Ba2LaFe3O8 (P4/mmm) / r2SCAN / K0 138 GPa
Co2Ni3Pt9 (P2/m) / r2SCAN / K0 231 GPa
NaTaTe2 (No. 194) / r2SCAN / K0 51 GPa
rock-salt SrO (No. 225) / PBEsol / K0 94 GPa [experiment: bulk modulus 91.3 GPa (powder)]
La3Y2Hf5N10 (No. 12) / PBEsol / K0 206 GPa
Fe3PdN (Pm-3m) / r2SCAN / K0 206 GPa
TaW3 (No. 223) / r2SCAN / K0 280 GPa
CaLa2Al2TiO9 (No. 158) / r2SCAN / K0 198 GPa
Dy2O3 (Ia-3) / LDA / K0 167 GPa [experiment: bulk modulus 150 GPa (293 K)]
BaCa7Mn15BeP16 (P3m1) / r2SCAN / K0 64 GPa
Cs3ScAs2 (No. 72) / r2SCAN / K0 16 GPa
alpha-LiAlO2 / r2SCAN / K0 160 GPa
Zr10NiSnSb4 (No. 97) / r2SCAN / K0 119 GPa
Ta4Co8Ga3Al (No. 139) / r2SCAN / K0 218 GPa
MgCd2BeS4 (Pc) / r2SCAN+rVV10 / K0 70 GPa
Ca6Ir (No. 148) / r2SCAN / K0 18 GPa
Ba4Sr3IClF12 (No. 174) / r2SCAN / K0 54 GPa
Er2Pt9Ga3 (No. 63) / r2SCAN / K0 184 GPa
Mo2Tc2O13 (No. 36) / r2SCAN+U+rVV10 / K0 24 GPa
CsGe4Nb16Te16 (No. 83) / PBEsol / K0 23 GPa
Hf2VCo3 (No. 166) / r2SCAN / K0 200 GPa
SmGaN (No. 129) / r2SCAN / K0 124 GPa
Ca5Mo2Re6O32 (No. 2) / r2SCAN / K0 19 GPa
La2Ti3O9 (No. 140) / r2SCAN / K0 194 GPa
AlB12C6N10 (No. 38) / r2SCAN / K0 120 GPa
Mg3SnTe2I4 (R-3m) / r2SCAN+rVV10 / K0 23 GPa
LiCuAl (P-3m1) / r2SCAN / K0 83 GPa
Fe2O3 (No. 12) / r2SCAN+U / K0 173 GPa [experiment: Fe2O3 (hematite, R-3c): bulk modulus 206.6 GPa (298 K, adiabatic)]
Rb2NaInF6 (No. 225) / r2SCAN / K0 45 GPa
ordered Ba0.5Sr0.5O (No. 166) / r2SCAN+rVV10 / K0 87 GPa
ScAlW3O12 (P213) / PBEsol / K0 43 GPa
SrCa3Lu8O16 (No. 115) / r2SCAN / K0 129 GPa